DFT results

HSE06@PBE predicts that Cd6SSe2Te3 (space group Cm) (-2.25% (001) biaxial strain, out-of-plane dimension fixed) has a calculated Eg (direct) of 1.012 eV.
PBE+D3(BJ) gives Sb2Se3 (space group Pnma) (+2.25% biaxial strain in the (100) plane, other dimensions held) a calculated Eg (direct) of 0.841 eV. In experiments on unstrained Sb2Se3 (Pnma), the smallest direct gap is 1.22 eV.
PBE gives GeSiO4 (space group I-4m2) a calculated Eg (direct) of 4.055 eV.
r2SCAN predicts that BST 50/50 (BaSrTi2O6) (space group I4mm) (-2.4% (001) biaxial strain) has a calculated Eg (direct) of 2.335 eV. Experimentally, BaSrTi2O6 (alloy, Pm-3m) has a smallest direct gap of 3.96 eV (film, optical transmittance).